First-principles data

NaLuS2 [R-3m]
functional: rVV10
cell length a: 3.911 Å
c-axis length: 19.810 Å
observed: a = 3.887, c = 19.706 Å (diffraction)

NaBa2Cu3S5 [C2/m]
functional: SCAN
ΔEf: -1.19 eV per atom

InBa2SbSe5 [Cmc21]
functional: r²SCAN
mean atomic volume: 30.8 Å3/atom
observed: volume 29.56 Å³/atom (153 K, diffraction)

C15 V2Zr
functional: revPBE
site-resolved spin magnetic moment of V: 0.00 μ_B

Al5Co2 [P63/mmc]
functional: GGA-PBE
cell length a: 7.675 Å
c-axis length: 7.588 Å
observed: a = 7.671, c = 7.608 Å (Al5Co2 type)

AlTa2C MAX phase [P63/mmc]
functional: AM05
cell length a: 3.061 Å
c-axis length: 13.862 Å
observed: a = 3.07, c = 13.8 Å (MAX phase)

VCu2RbS4 [Ama2], on the r2SCAN structure
functional: G0W0 from r²SCAN
calculated energy band gap: 2.12 eV
observed: band gap 1.45 eV (optical measurement)

cobalt ferrite (CoFe2O4) [Imma]
functional: revPBE+D3
remark: D3 may have made this false
cell length a: 5.920 Å
cell parameter along the b axis: 5.815 Å
c-axis length: 8.344 Å

spinel Rh2CuS4
functional: revTPSS
cell length a: 9.792 Å
observed: a = 9.88 Å (cuprorhodisite)

In2Li2SiSe6 [Cc]
functional: HSE06
cell length a: 12.766 Å
cell parameter along the b axis: 7.483 Å
unit-cell angle β: 109.66 °
observed: a = 12.621, b = 7.379, c = 12.58 Å (single crystal, 296 K, single-crystal diffraction, on the paper's own axes)

rhombohedral antimony telluride [R-3m]
functional: revPBE+D3
remark: without LO-TO splitting
highest phonon wavenumber at q = 0 (without LO–TO splitting): 171 1/cm
observed: highest zone-centre phonon 165 cm⁻¹ (rhombohedral, Raman spectroscopy)

α-cesium chloride
functional: rVV10
ΔEf: -2.19 eV per atom
observed: formation enthalpy -442.9 kJ/mol (compiled standard enthalpy)